D022 TaAl3 [I4/mmm] / GGA-PBEsol / volume 15.6 Å³/atom; vs experimental value: volume = 15.75 Å³/atom (293 K, diffraction)
AuBiIn [F-43m] / GGA-PBEsol / lowest optical phonon at the zone centre (negative if imaginary) 86.33 cm⁻¹
rhombohedral lanthanum oxide fluoride / MS2 / calculated smallest direct gap 4.550 eV
fcc lanthanum metal [Fm-3m], ε_biax = -1% in the (001) plane / GGA-PBEsol / volume 32.8 Å³/atom; vs experimental value: unstrained La (Fm-3m): volume = 37.30 Å³/atom (diffraction)
cubic trilithium bismuthide [Fm-3m] / GGA-PBEsol / bulk modulus 30 GPa
sudburyite (palladium monoantimonide), ε_biax = +2% in the (0001) plane / GGA-PBEsol / density of states within about 0.2 eV of the Fermi level 0.498 states/eV per atom / mean Fermi velocity 7.483 10⁵ m/s / Drude plasma energy (mean over directions) 6.701 eV / Drude plasma energy (in the basal plane) 6.861 eV / Drude plasma energy (along c) 6.369 eV / resistivity times mean free path, ρλ (mean over directions) 9.831 10⁻¹⁶ Ω m²
cooperite (platinous sulfide), pressurized to 3 GPa / GGA-PBEsol / lattice constant a 3.436 Å / lattice constant c 6.068 Å / density 10.53 g/cm³ / mean distance to the nearest neighbour 2.292 Å / shortest distance from Pt to its first shell of neighbours 2.292 Å / longest distance from Pt to its first shell of neighbours 2.292 Å; vs experimental value: PtS (P42/mmc) at ambient pressure: density = 10.25 g/cm³; PtS (cooperite, tetragonal, P42/mmc) at ambient pressure: a = 3.47, c = 6.11 Å
Hf2VN3 [P-3m1] / GGA-PBEsol (remark: doubtful) / bulk modulus 286 GPa
B1 barium monoselenide, ε_biax = -0.75% in the (001) plane / GGA-PBEsol / calculated band gap 1.75 eV; vs experimental value: unstrained BaSe (Fm-3m): band gap = 3.58 eV
antifluorite dirubidium sulfide [Fm-3m], ε_biax = -1.2% in the (110) plane / GGA-PBEsol / calculated band gap 2.02 eV
ZnO [F-43m] / GGA-PBEsol / Poisson's ratio (Hill average) 0.377 / longitudinal speed of sound in a polycrystal 5.867 km/s / transverse speed of sound in a polycrystal 2.609 km/s / elastic Debye temperature 384.5 K; vs experimental value: ZnO (P63mc): Poisson's ratio = 0.345 (isotropic average of measured elastic constants); ZnO (hexagonal, point group 6mm, P63mc): longitudinal speed of sound = 6400 m/s (single crystal, extensional mode); ZnO (wurtzite, P63mc): transverse speed of sound = 2945 m/s, or 2.945 km/s, Debye temperature = 419.1 K (298 K, from elastic constants, Hill average of single-crystal elastic constants, ultrasonic pulse)
stannite Cu2ZnGeS4 [I-42m] / PET-OMAD-S (machine-learned potential) (remark: without LO-TO splitting) / top optical phonon 363 cm-1
LaIrSi3 [I4mm], ε_biax = +1% in the (001) plane / GGA-PBEsol / resistivity from phonons at 300 K (in the basal plane) 26.84 μΩ cm / resistivity from phonons at 300 K (along c) 25.47 μΩ cm / electron-phonon coupling constant λ 0.395 / electrons' mean free path at 300 K 7.762 nm; vs experimental value: unstrained LaIrSi3 (BaNiSn3-type tetragonal, I4mm): electron–phonon coupling constant = 0.41 (ceramic, by McMillan's formula, McMillan inversion of heat capacity data)
antifluorite dilithium telluride [Fm-3m], uniaxial strain ∥ [111]: -1.2% / mBJ / calculated smallest direct gap 4.307 eV
rock-salt LaS [Fm-3m], at 1 GPa / r²SCAN / phonon-limited resistivity at 300 K 17.3 μΩ cm; vs experimental value: LaS (NaCl type, Fm-3m) at ambient pressure: resistivity = 30 μΩ cm
rock-salt CaO [Fm-3m], +1.6% uniaxial strain along [111], other dimensions held / GGA-PBEsol / mean electron mass 0.55 m_e; vs experimental value: unstrained CaO (phase not stated): electron mass = 0.5 m_e (700 K, Hall mobility)
marcasite-type RuAs2 [Pnnm], -1% biaxial strain in the (001) plane / PET-MAD-S 1.6 (machine-learned potential) / lowest optical phonon at the zone centre (negative if imaginary) 131.8 cm⁻¹ / mean lattice thermal conductivity at 300 K 33.61 W/(m K) / mean lattice thermal conductivity at 300 K with a single isotope of each element 36.33 W/(m K); vs experimental value: unstrained RuAs2 (Pnnm): thermal conductivity = 16 W/(m K) (polycrystal, 295 K, laser flash)
TiNbCAs [P4/mmm] / MACE-MPA-0 (machine-learned potential) / shear modulus (Hill average) 93.26 GPa / Young's modulus (Hill average) 241.4 GPa / elastic constant C11 315.4 GPa / elastic constant C12 208.9 GPa / elastic constant C13 74.53 GPa / elastic constant C33 416.3 GPa
ordered Hf0.5Zr0.5N [P-6m2] / GGA-PBEsol / lattice constant a 3.145 Å / lattice constant c 5.416 Å / density 10.66 g/cm³ / mean distance to the nearest neighbour 2.260 Å
cubic tripotassium bismuthide [Fm-3m] / GGA-PBEsol / calculated band gap 0.31 eV
Y3ScNi4Bi4 [P-43m] / GGA-PBEsol / energy of formation -0.72 eV/atom
ordered Ge0.75Si0.25 [P-4m2] / GGA-PBE / calculated band gap 0.28 eV
CrW [Pm-3m] / GGA-PBE / density of states within about 0.4 eV of the Fermi level 0.563 states/eV per atom / energy of mixing from Cr and W in the Im-3m structure 22.71 meV/atom
antifluorite Li2Se [Fm-3m], -1.6% uniaxial strain along [001] / HSE06@PBE / calculated smallest direct gap 4.418 eV
InB3P4 [P-4m2] / GGA-PBEsol / elastic Debye temperature 621.5 K
body-centered cubic columbium / GGA-PBE / density of states within about 0.2 eV of the Fermi level 1.494 states/eV per atom / mean Fermi velocity 5.660 10⁵ m/s / shear modulus (Hill average) 22.12 GPa / Young's modulus (Hill average) 63.60 GPa / elastic constant C11 238.1 GPa / elastic constant C12 135.0 GPa; vs experimental value: shear modulus = 37.5 GPa (bcc, polycrystal, 298 K, commercial purity), Young's modulus = 104.9 GPa (bcc, polycrystal, 298 K), C11 = 246.5 GPa (bcc, single crystal, 300 K, adiabatic), C12 = 134.5 GPa (bcc)
diiridium phosphide (Ir2P) [Fm-3m] / r²SCAN / energy of formation -0.47 eV/atom
rock-salt LiBr [Fm-3m] / GW (G0W0 from PBE) / calculated band gap 7.32 eV; vs experimental value: band gap = 7.6 eV (rock salt, mostly low-temperature values)
K3NaCl4 [Pm-3m] / GGA-PBEsol / bulk modulus 20 GPa
calcite CaCO3 [R-3c] / LDA / mean electron mass 1.78 m_e
rock-salt InN [Fm-3m] / GGA-PBEsol / volume 12.5 Å³/atom; vs experimental value: InN (P63mc): volume = 15.39 Å³/atom (diffraction)
β-SrCN2 [R-3m], +1.6% biaxial strain in the (0001) plane / GGA-PBEsol / calculated smallest direct gap 4.074 eV